Benchmark for C6H3O4N2Cl (P21/c)

Volume
- calculated, r2SCAN+rVV10: 11.8 Å³/atom
- experiment: 12.34 Å³/atom (150 K, diffraction)